{"formula": "zircon-type LuPO4", "xc": "DFT-HSE06", "calculated smallest direct gap [eV]": 8.028, "expt.": "optical gap 8.6 eV (host exciton creation energy)"}